DFT results

lithium metagermanate [Cmc2<sub>1</sub>, no. 36] by PBEsol => calculated smallest valence-to-conduction band gap at the same k-point 3.768 eV [experimental value: optical gap 6.0 eV]
SrCaPd<sub>2</sub>O<sub>6</sub> [Amm2, no. 38] by TASK => calculated smallest valence-to-conduction band gap at the same k-point 1.012 eV
bismuth telluride [R-3c, no. 167] by B1WC => calculated smallest valence-to-conduction band gap at the same k-point 1.298 eV [experimental value: Bi2Te3 (R-3m): smallest direct gap 0.18 eV]
ScIn2Al2Sb5 [R3m] by HSE06 => calculated smallest valence-to-conduction band gap at the same k-point 1.021 eV
Na2BaSiSe4 [I-42m] by HSEsol => calculated smallest valence-to-conduction band gap at the same k-point 3.117 eV
TlVF<sub>8</sub> [Amm2, no. 38], +2% [001] uniaxial strain, lateral dimensions fixed by M06-SX => calculated smallest valence-to-conduction band gap at the same k-point 4.716 eV
Ca2GeSe4 [Cmmm] by HLE17 => calculated smallest valence-to-conduction band gap at the same k-point 0.146 eV
Sc6WO12 [R-3], at 1.5 GPa by HSE06 => calculated smallest valence-to-conduction band gap at the same k-point 4.351 eV
TiSn<sub>3</sub>S<sub>8</sub> [R-3m, no. 166], -1% (11-20) biaxial strain by PBEsol0 => calculated smallest valence-to-conduction band gap at the same k-point 2.035 eV
Ag<sub>3</sub>HfF<sub>7</sub> [Cm, no. 8] by M06 => calculated smallest valence-to-conduction band gap at the same k-point 4.076 eV
C5H10N2O6 [P21] by HSE06+D3(BJ) => calculated smallest valence-to-conduction band gap at the same k-point 6.609 eV
C<sub>6</sub>N<sub>6</sub>Se<sub>3</sub> [P2<sub>1</sub>/m, no. 11] by HSE06+D3(BJ) => calculated smallest valence-to-conduction band gap at the same k-point 1.127 eV, orientationally averaged effective hole mass (harmonic average) 0.724 m0
Al<sub>4</sub>S<sub>4</sub>SeTe [C2/m, no. 12] by HSE06 => calculated smallest valence-to-conduction band gap at the same k-point 1.970 eV, median optical transition energy 4.749 eV
HP-Bi2O3 [P31c] by HSE06 => calculated smallest valence-to-conduction band gap at the same k-point 2.605 eV [experimental value: Bi2O3 (β, tetragonal, P-421c): band gap 2.58 eV]
LaBiGeN<sub>2</sub>O<sub>2</sub> [P3m1, no. 156] by PBEsol+SOC => calculated smallest valence-to-conduction band gap at the same k-point 1.750 eV
GeH3F [P21/c] by HSE06+D3 => calculated smallest valence-to-conduction band gap at the same k-point 7.126 eV, orientationally averaged effective hole mass (harmonic average) 2.939 m0